A neutral missing Bi atom (6-fold site) in a sheet of Bi2Te3 (bismuth(III) telluride) (30-atom simulation cell) was studied in r2SCAN meta-GGA, where its height between the outermost atoms equals 6.558 Å, its mean outward shift of the defect site's first shell of neighbours equals -0.481 Å and its largest shift of a host atom equals 2.593 Å. Within PET-MAD-S 1.6+D3(BJ) (machine-learned potential), Ge1 S3 Sn1 Te1 (P1) is found to have a volume of 27.9 Å³ per atom. Within GGA-PBEsol, the (110) surface of IrPt4Ni5 (P4/mmm) (7.6 Å film) is found to have a net moment of 0.31 μB per atom. the (10-10) Ca1 O3 Sr2 surface (P-3m1) (film thickness 9.2 Å) was studied in HSE06 hybrid DFT, where its electron affinity equals 1.82 eV. Within HSE06 hybrid DFT, a neutral Rb-on-Au antisite defect in Au1 Mg1 Rb1 Te2 (C2/m) (pure-element reservoirs, 30-atom supercell) (remark: doubtful: it includes the strain energy of another functional's geometry) is found to have a defect formation energy of -0.91 eV. Within HLE16, Cl6 Pu1 Rb2 (P-3m1) is found to have a net moment of 0.44 μB per atom. the (1 1 0) Cr1 V5 W4 surface (P4/mmm) (film thickness 6.4 Å) was studied in r2SCAN meta-GGA, where its mean distance to the nearest neighbour equals 2.572 Å, its distance between the film's outermost nuclei equals 4.302 Å and its shortest distance between two atoms equals 2.433 Å. Within optB88-vdW, a neutral Se-on-S antisite (site 4 of 5) in CdZn5S5Se (Cm) (36-atom cell) is found to have a computed widest gap near the Fermi level of 1.340 eV and a computed gap between filled and empty levels of 1.340 eV. A 2D slab of CrS2 (chromium disulfide) (R3m) (4-layer stack) was studied in rVV10, where its cleavage energy equals 0.48 J/m². Within r2SCAN meta-GGA, Ba8 In1 Mg2 Sn1 (I4/mmm) is found to have a density of 3.896 g/cm³, a mean distance to the nearest neighbour of 3.681 Å, a lattice constant a of 6.119 Å, a lattice constant c of 31.43 Å, a mean distance from In to its 8 nearest neighbours of 3.637 Å and a mean distance from Sn to its 8 nearest neighbours of 3.637 Å. the (0 1 0) Bi2 Fe1 Hf1 O6 surface (P21/c) (film thickness 12.0 Å) was studied in r2SCAN meta-GGA, where its electron affinity equals 3.35 eV. Ba1 O3 Zn2 (Immm) was studied in GGA-PBEsol, where its energy of formation equals -1.87 eV per atom. Within r2SCAN+rVV10, Mn on the Sn site in Ca6 O1 Sn2 (Fm-3m) (1 in every 8 substituted) (remark: doubtful) is found to have a substitution energy of 3.75 eV. calcium metagermanate perovskite (Pnma) was studied in GGA-PBEsol, where its lattice constant a equals 5.304 Å, its lattice constant b equals 7.454 Å, its lattice constant c equals 5.260 Å, its density equals 5.133 g/cm³, its mean distance to the nearest neighbour equals 1.987 Å and its shortest distance between two atoms equals 1.905 Å. Experimentally, it has a = 5.269, b = 7.445, c = 5.261 Å (diffraction, on the paper's own axes) and a density of 5.17 g/cm³ (perovskite). Mg3BN3 (P63/m) was studied in PBEsol+D3(BJ) (remark: doubtful: it includes the strain energy of another functional's geometry), where its energy of formation equals -1.19 eV per atom. The (010) surface of KCl2 (C2/m) (8.7 Å film) was studied in HLE17, where its electron affinity equals 5.25 eV. A 2D slab of S5 Se1 Te2 Zr4 (Pm) (1 ML) was studied in r2SCAN+SOC (remark: doubtful: it includes the strain energy of another functional's geometry), where its energy of formation equals -1.58 eV per atom. A neutral Si-on-Au antisite defect in Au1 Si1 Y1 (Pnma) (24-atom simulation cell) was studied in GGA-PBEsol, where its density of states within about 0.4 eV of the Fermi level equals 0.436 states/eV per atom. Within r2SCAN meta-GGA, the (001) surface of Ag2PO4 (Fddd) (5.9 Å film) is found to have a surface energy of 0.71 J/m². the (0 0 1) Co1 Mn1 Ni2 Pt2 surface (P2/m) (film thickness 12.7 Å) was studied in r2SCAN meta-GGA, where its net moment equals 1.35 μB per atom. Au1 Mg4 Pd3 (R-3m) was studied in GGA-PBEsol, where its volume equals 16.0 Å³ per atom. Within r2SCAN+rVV10, the (010) surface of TiW2AgAl5 (Fmm2) (6.7 Å film) is found to have a work function of 4.44 eV. Pb on the Bi site in As1 Bi1 Ca2 (P4/mmm) (1 in every 8 substituted) was studied in OFR2, where its substitution energy equals 0.36 eV. Within HSE06 hybrid DFT, the (0001) Ag1 Au2 Zn4 surface (R-3m) (film thickness 20.7 Å) is found to have a density of states within about 0.2 eV of the Fermi level of 0.242 states/eV per atom. Bi on the S site (4-fold site) in Ag1 Fe2 S3 (Cmce) (1 in every 12 substituted) was studied in r2SCAN meta-GGA, where its lattice constant a equals 11.78 Å, its lattice constant b equals 6.691 Å, its lattice constant c equals 12.87 Å, its mean distance from the doped site to its 2 nearest neighbours equals 2.681 Å and its change in volume per atom equals 16.64 %. Within GGA-PBEsol, P on the N site in gamma′-tetracobalt nitride (1 in every 8 substituted) is found to have a density of states within about 0.4 eV of the Fermi level of 1.155 states/eV per atom, a spin polarisation near the Fermi level of -68.84 %, a net spin moment of the cell of 46.53 μB and a largest spin moment on one atom of 1.960 μB. Within MACE-MPA-0 (machine-learned potential), the (11-20) surface of Ru4Rh3Ni (P-6m2) (4.0 Å film) is found to have a surface energy of 2.71 J/m². Within HSE06 hybrid DFT, Hg on the In site (site 1 of 4) in Al3 As1 In4 P6 (R3m) (1 in every 12 substituted) (remark: doubtful: it includes the strain energy of another functional's geometry) is found to have a substitution energy of 1.82 eV. La1 P1 Rh1 (P63/mmc) was studied in GGA-PBEsol, where its bulk modulus equals 126 GPa. Sr substituting for Y in CaYIr4 (F-43m) (1 in 4) was studied in HISS, where its density of states within about 0.4 eV of the Fermi level equals 0.542 states/eV per atom. Within r2SCAN meta-GGA, Fe on the Ga site in chalcopyrite AGS (I-42d) (1 in every 8 substituted) is found to have a lattice constant a of 5.744 Å, a lattice constant c of 10.41 Å, a mean distance from the doped site to its 4 nearest neighbours of 2.276 Å and a change in volume per atom of -0.218 %. Within HLE17, Pt substituting for W (12-fold site) in W (Pm-3n) (1 in 32) is found to have a density of states within about 0.4 eV of the Fermi level of 0.567 states/eV per atom.